DFT results

Li3Pd2H3 (I4/mmm) was studied in r2SCAN, where its density equals 4.97 g cm⁻³, its energy relative to competing phases equals 17 meV per atom, its cohesive energy equals 2.92 eV atom⁻¹ and its total DOS at the Fermi energy equals 0.13 per eV per atom.
Within r2SCAN+U, the (0001) face of CaFe2Sb2(PO4)6 (R-3) is found to have a surface formation energy of 0.8 J/m².
InGaAl4Te6 (Cm) was studied in HSE06+D3, where its atomic volume equals 30 Å³/atom.
Be8Se3S5 (Cm) was studied in HSE06, where its atomic volume equals 15 Å³/atom.
Within r2SCAN, TiO (F-43m) is found to have an atomic volume of 10 Å³/atom. Measurements on TiO (Fm-3m) find a volume of 9.11 Å³/atom (diffraction).
tetragonal Fe2B (I4/mcm) (double counting: fixed, kelvin: 600) was studied in r2SCAN+DMFT at 600 K with a fixed double counting, where its proportion of states on the magnetic ions at the poorer edge of the DMFT band gap, defined as 0 if the gap is absent or set by a broad band equals 0.00 %.
Mg4CdS5 (I4/m) was studied in r2SCAN, where its atomic volume equals 18 Å³/atom.
B2TeO6 (R-3) was studied in r2SCAN, where its energy relative to competing phases equals 35 meV per atom.
Within r2SCAN, Nb2In4Al (P4/mbm) is found to have an E_form of -0.2 eV atom⁻¹.
Within BEEF-vdW, Li3Ca3RhPd2 (P-62m) is found to have an E_form of -0.4 eV atom⁻¹.
The (211) face of Ni3Ga3Ge4 (Im-3m) (treated as non-magnetic) was studied in r2SCAN, where its surface formation energy equals 0.8 J/m².
Within r2SCAN+rVV10, GdHg8P15 (P1) (remark: the magnetic order is undecided) is found to have a maximum local magnetic moment of 7.02 μB, a μ_0M of 0.15 T and an E(lowest non-FM order) − E(FM) of 0.0 meV per magnetic atom.
LiZr3Pd2N (Fd-3m) was studied in PBEsol, where its density equals 7.82 g cm⁻³, its energy relative to competing phases equals 13 meV per atom and its total DOS at the Fermi energy equals 0.52 per eV per atom.
Ag3S (P-31m) was studied in r2SCAN+rVV10, where its bulk modulus B_0 equals 82 GPa.
BeSiAs2 (P-4m2) was studied in an optimally tuned hybrid (PBE-based, with a spin-orbit correction), where its calculated E_g,dir − E_g,fund (OT hybrid functional) equals 0.27 eV.
KTa2Mo2Si8N16 (Amm2) was studied in r2SCAN, where its atomic volume equals 12 Å³/atom.
Sr2Ta2O7 (P21/c) was studied in HSE06, where its calculated smallest direct band-gap energy E_g,dir equals 4.53 eV. Experiment gives Sr2Ta2O7 (Cmcm) a band gap of 4.6 eV.
Within r2SCAN+U, inverse spinel MnGa2O4 (P4122) is found to have an E_form of -2.1 eV atom⁻¹.
GeS (I4/m) was studied in r2SCAN+rVV10, where its density equals 3.81 g cm⁻³, its energy relative to competing phases equals 78 meV per atom and its cohesive energy equals 3.79 eV atom⁻¹. Experimentally, GeS (Pnma) has a cohesive energy of 715 kJ/mol (heats of formation). Experimentally, GeS (amorphous) has a density of 3.31 g/cm³.
Within r2SCAN+rVV10, Sn2O2I (I4/mmm) is found to have an atomic volume of 20 Å³/atom.
Within r2SCAN, half-Heusler MnIrSb is found to have an atomic volume of 19 Å³/atom.
AuZn16Sn8Si8P31 (P1) was studied in r2SCAN, where its density equals 4.21 g cm⁻³, its energy relative to competing phases equals 33 meV per atom and its cohesive energy equals 3.36 eV atom⁻¹.
Within HSE06, BaSi (Cmcm) is found to have a calculated bandgap of 0.0 eV.
The (20-1) face of V3O (C2/m) was studied in r2SCAN, where its surface formation energy equals 2.5 J/m².